formula  symmetry  case  functional  mean atomic volume [Å³/atom]  observed
trigonal FeCoNi2  P-3m1  -  AM05  10.5  -
ZrO2  Pca21  +1.2% uniaxial strain along [100]  rigid-ion Morse (force field)  11.5  unstrained ZrO2 (Pca21): volume = 11.28 Å³/atom (diffraction)